First-principles data

r²SCAN predicts that AlGaTeSe4 (I-4) has a bulk modulus of 22 GPa.
MACE-MPA-0 (machine-learned potential) gives V3WCo4Ge4 (Pm) a bulk modulus of 207 GPa.
HSE12s predicts that Ru$_{4}$Cu$_{3}$Al$_{7}$ (P4/mmm, tetragonal) has a bulk modulus of 172 GPa.
rVV10 gives ZrTeS$_{4}$ (C2/m, monoclinic) a bulk modulus of 36 GPa.
PET-OMat-S (machine-learned potential) predicts that wolframite-type FeVO$_{4}$ (remark: not the ground state) has a bulk modulus of 189 GPa. Experiment gives it a bulk modulus of 174 GPa (high-pressure powder XRD).
EAM (force field) predicts that Zr$_{3}$TiPt$_{4}$Pd$_{8}$ (I4/mmm, tetragonal) has a bulk modulus of 166 GPa.
PBEsol gives YSc$_{4}$Hf (Amm2, orthorhombic) a bulk modulus of 60 GPa.
PBEsol predicts that SrRuPb$_{2}$O$_{6}$ (P2$_{1}$/c, monoclinic) has a bulk modulus of 93 GPa.
PET-OMat-S (machine-learned potential) gives HfTiMo$_{2}$N$_{4}$ (C2/m, monoclinic) a bulk modulus of 276 GPa.
PBEsol gives Sr2ZrPbO6 (R3) a bulk modulus of 132 GPa.
PET-OMat-S (machine-learned potential) gives RuRh5Al6 (Immm) a bulk modulus of 193 GPa.
PET-OMat-S (machine-learned potential) gives HfVZrCrN$_{4}$ (Pmm2, orthorhombic) a bulk modulus of 232 GPa.
PET-MAD-S 1.6 (machine-learned potential) gives Y5Cu4Ga (P4/mmm) a bulk modulus of 68 GPa.
MACE-MPA-0 (machine-learned potential) gives ZrTi$_{6}$N$_{7}$ (R$\bar{3}$m, rhombohedral) a bulk modulus of 250 GPa.
PBEsol predicts that YZrGe (P4/nmm, tetragonal) has a bulk modulus of 89 GPa.
MACE-MPA-0 (machine-learned potential) gives GdY$_{2}$Zn$_{6}$Al$_{6}$ (Fmmm, orthorhombic) a bulk modulus of 85 GPa.
PET-MAD-S 1.6 (machine-learned potential) gives ordered Hf$_{0.5}$Zr$_{2.5}$In$_{4}$ (Cmmm, orthorhombic) a bulk modulus of 81 GPa.
PET-MAD-S 1.6 (machine-learned potential) gives MgCdHf2Pt3 (Pm) a bulk modulus of 130 GPa.
PET-MAD-S 1.6 (machine-learned potential) gives Al$_{4}$N$_{3}$P (P3m1, trigonal) a bulk modulus of 153 GPa.
r²SCAN predicts that Mo$_{2}$RhCo (Pmmm, orthorhombic) has a bulk modulus of 282 GPa.
PET-OMAD-S (machine-learned potential) predicts that Rh$_{4}$As$_{4}$TeSe$_{3}$ (R3, rhombohedral) has a bulk modulus of 135 GPa.
r²SCAN gives Hf$_{6}$VZn$_{5}$ (Cmmm, orthorhombic) (remark: doubtful) a bulk modulus of 123 GPa.
SevenNet-l3i5 (machine-learned potential) predicts that AgBO$_{2}$ (I$\bar{4}$2d, tetragonal) has a bulk modulus of 207 GPa.
MACE-MPA-0 (machine-learned potential) predicts that NaSiGe$_{5}$ (Cmc2$_{1}$, orthorhombic) (remark: doubtful: it relaxed to a cell whose proportions differ from the given one's by over 8%) has a bulk modulus of 52 GPa.
PET-MAD-S 1.6 (machine-learned potential) gives YPdAuZn5 (C2/m) a bulk modulus of 85 GPa.
PET-OMat-S (machine-learned potential) gives Hf$_{4}$SnC$_{2}$Se (P$\bar{6}$m2, hexagonal) a bulk modulus of 144 GPa.
r²SCAN predicts that Lu$_{3}$Ru$_{2}$Ni (P4/mmm, tetragonal) has a bulk modulus of 123 GPa.
MACE-MPA-0+D3(BJ) (machine-learned potential) predicts that MgCd$_{3}$Te$_{3}$Se (R3m, rhombohedral) has a bulk modulus of 40 GPa.
PBEsol predicts that Ta5NbW6 (Immm) has a bulk modulus of 261 GPa.
PBEsol gives ordered Cs$_{0.75}$K$_{0.25}$Au (Im$\bar{3}$m, cubic) a bulk modulus of 16 GPa.
PET-OMAD-S (machine-learned potential) predicts that Cu$_{12}$AlGe$_{3}$ (Im$\bar{3}$m, cubic) has a bulk modulus of 127 GPa.
EAM (force field) predicts that Fe$_{6}$CoPd$_{5}$ (Immm, orthorhombic) has a bulk modulus of 170 GPa.